Computed values

Crystal & Space group & System & Functional & Remark & Result & experiment \\
\hline
monoclinic GeSi$_{2}$O$_{6}$ & #5 & indium replacing germanium (InGe), 1 in 4 & LDA & - & calculated widest gap near the Fermi level 4.270 eV; calculated gap between filled and empty levels 0.000 eV & - \\
orthorhombic ordered NiGe$_{0.5}$Si$_{0.5}$(010) & #26 & 5.6 Å film & r2SCAN+rVV10 & doubtful: it includes the strain energy of another functional's geometry & surface energy 2.38 J/m2 & - \\
2H-MoTe2 & P63/mmc & sheet, 3 layers & HSE06@PBE & - & calculated smallest direct gap 1.548 eV & MoTe2 (P63/mmc): smallest direct gap 1.06 eV (roughly, as the A exciton's energy, at an unstated temperature, by spectroscopic ellipsometry, on exfoliated multilayer flakes) \\
hexagonal InCuGa$_{2}$O$_{4}$ & #187 & mercury replacing gallium (HgGa), 1 in 8 & PBEsol & doubtful: the moment doesn't fit the electron count, so bands are partly filled on this k-mesh & net spin moment of the cell 0.676 μB; largest spin moment on one atom 0.090 μB & - \\
layered hexagonal AlN(10$\bar{1}$0) & #194 & 17.2 Å film & r²SCAN & - & mean distance to the nearest neighbour 1.889 Å; distance between the film's outermost nuclei 15.25 Å; shortest distance between two atoms 1.856 Å & - \\
hexagonal ordered Si$_{0.5}$Ge$_{0.5}$ & #187 & - & r²SCAN & - & calculated widest gap near the Fermi level 0.357 eV; calculated gap between filled and empty levels 0.357 eV & Si0.5Ge0.5 (alloy, amorphous): optical gap 1.43 eV (film, hydrogenated a-Si,Ge:H, about 50 at.% Ge, magnetron sputtered, Tauc plot) \\
trigonal InBPSb(11$\bar{2}$0) & #156 & 3.9 Å film & PET-MAD-S 1.6+D3(BJ) (machine-learned potential) & - & surface energy 0.68 J/m2 & - \\
TiVSi4 & Amm2 & (010) surface, 6.9 Å film & PBE & - & calculated band gap 0.00 eV & - \\